Computed values

PBE gives SiO2 (P6222) (-0.75% biaxial strain in the (10-10) plane) a mean atomic volume of 13.9 Å3/atom. When unstrained SiO2 (P6222) is measured, the volume is 13.23 Å³/atom (diffraction). PBEsol predicts that In₇GaAsSb₇ (Cm) has a mean atomic volume of 33.0 Å3/atom. CHGNet 0.3.0 (machine-learned potential) predicts that Ba2Bi2O5 (P21/c) (-1.2% biaxial strain in the (001) plane) has a mean atomic volume of 20.2 Å3/atom. PET-OMat-S+D3(BJ) (machine-learned potential) gives W4Se7Te (Pm) (-1.6% biaxial strain in the (001) plane) a mean atomic volume of 20.1 Å3/atom. optB88-vdW gives gold dioxide (R3̄m) a mean atomic volume of 12.8 Å3/atom. MACE-MPA-0 (machine-learned potential) predicts that intermetallic Co₂PdNi₂ (R3̄m) (at 10 GPa) has a mean atomic volume of 11.5 Å3/atom. WC gives GeSb₂S₄ (I4̄m2) a mean atomic volume of 23.0 Å3/atom. SevenNet-0 (machine-learned potential) predicts that intermetallic ZrNi₄Zn (F4̄3m) (+0.8% uniaxial strain along [001]) has a mean atomic volume of 13.0 Å3/atom. RPBE gives TiSiC₂ (P3m1) (-2.4% biaxial strain in the (0001) plane) a mean atomic volume of 11.7 Å3/atom. EAM (force field) predicts that intermetallic CoAu₂Cu (C2/m) has a mean atomic volume of 14.4 Å3/atom. PET-OMat-S (machine-learned potential) gives tungsten mononitride (P6₃mc) (+1% uniaxial strain along [0001]) (remark: doubtful) a mean atomic volume of 10.3 Å3/atom. When unstrained WN (P-6m2) is measured, the volume is 10.23 Å³/atom (diffraction). PBE gives Ru2Co4InAl (R-3m) a mean atomic volume of 13.3 Å3/atom.